{"compound": "pyrite-type SnN2", "method": "HSE06", "calculated smallest direct gap [eV]": 2.61}
{"compound": "ZnIn2GeN4", "space_group": "I-42m", "method": "r2SCAN, static, by perturbation theory", "largest static nonlinear optical coefficient d for parallel polarisations [pm/V]": 6.91, "powder average of the second-order non-linear coefficient d at zero frequency [pm/V]": 5.06}
{"compound": "AgCrSe2 (silver chromium diselenide)", "space_group": "R3m", "method": "r2SCAN", "magnetic moment [μ_B/atom]": 0.00, "expt.": "saturation moment per atom = 0.7 μB (hexagonal delafossite-type, polar R3m, single crystal, in a saturating field, pulsed-field magnetization)"}
{"compound": "Ag2SnCl6", "space_group": "Pnnm", "system": "temperature: 900, bands: hse06, carriers: holes, doping: 19", "method": "strained cells' stresses (r2SCAN)", "longitudinal (P-wave) modulus fed into AMSET [GPa]": 31}
{"compound": "CaAl2Se4", "space_group": "Cccm", "method": "r2SCAN+rVV10", "aa component of the lattice thermal conductivity tensor at 300 K (BTE with r2SCAN force constants) [W/m·K]": 3.96, "lattice contribution to the thermal conductivity along b at 300 K (Boltzmann transport, r2SCAN meta-GGA) [W/m·K]": 1.51, "c-axis lattice thermal conductivity at 300 K from the Boltzmann transport equation with r2SCAN [W/m·K]": 1.56, "mean free path above which phonons carry half of the heat at 300 K (Boltzmann transport, r²SCAN) [nm]": 15.6, "average lattice thermal conductivity κL at 300 K without isotope scattering (Boltzmann transport equation, r2SCAN) [W/m·K]": 2.37, "Γ_4ph/Γ_total of heat-carrying phonons at 300 K (r2SCAN, BTE) [%]": 9.9}
{"compound": "CdAl4As4Se", "space_group": "R3m", "system": "temperature: 300, grain: 1", "method": "Boltzmann equation in the hybrid HSE06", "average lattice thermal conductivity at 300 K from the Boltzmann transport equation (HSE06) [W/m·K]": 16.52, "lowest principal lattice thermal conductivity (LTC) at 300 K from an HSE06 phonon BTE calculation [W/m·K]": 5.79, "HSE06 Boltzmann-transport lattice thermal conductivity anisotropy (highest/lowest direction) at 300 K": 3.78, "average fractional linewidth Γ/ω at T = 300 K from the HSE06 phonon BTE [%]": 0.57, "wave-like tunneling fraction of κL at 300 K from the Boltzmann transport equation with HSE06 [%]": 0.56, "HSE06 mean phonon thermal conductivity κph from the Boltzmann transport equation at 300 K and 1 nm grain size [W/m·K]": 0.613}
{"compound": "LaBiO4", "space_group": "C2/c", "method": "r2SCAN", "mean atomic volume [Å³/atom]": 14.9}
{"compound": "CaBi2", "space_group": "Cmcm", "method": "r2SCAN, intrinsic part, bands filled at 300 K", "collinear spin Hall conductivity from r2SCAN with spins parallel to the spin current [ħ/e S/cm]": 309, "r2SCAN SHC [ħ/e S/cm]": 398}